- indium antimonide-I, at 2 GPa: r²SCAN+D3(BJ) calculated minimum direct energy gap 0.403 eV; vs lab value: InSb (zinc blende, F-43m) at ambient pressure: band gap 0.24 eV